Simulation summary

Formula & Space group & System & Theory & Volume [Å³/atom] & measured \\
\hline
Al1 Mo3 Nb3 Pt1 & Pmm2, No. 25 & (100)-plane biaxial strain: -0.75% & PET-MAD-S 1.6 (machine-learned potential) & 16.1 & - \\
Au1 Sc1 Se2 & P3m1, No. 156 & (11-20)-plane biaxial strain: -1.2% & PBEsol & 24.3 & - \\
trigonal Te & P3121 & +0.5% biaxial strain in the (0001) plane & PBEsol & 32.0 & unstrained Te (P3121): volume = 33.99 Å³/atom (diffraction) \\
B2 IrAl & - & - & MACE-MPA-0 (machine-learned potential) & 13.6 & - \\
Be2 S4 Se1 Zn3 & R3m, No. 160 & - & r2SCAN & 18.1 & - \\
Bi2 Li1 P1 Zn4 & P4/mmm, No. 123 & P = 3 GPa & PBEsol & 24.5 & - \\
CsCl-type LaHg & Pm-3m & - & PET-MAD-S 1.6 (machine-learned potential) & 29.7 & volume = 28.25 Å³/atom (diffraction) \\
Ti6CN5 & C2/m & - & MACE-MPA-0 (machine-learned potential) & 9.6 & - \\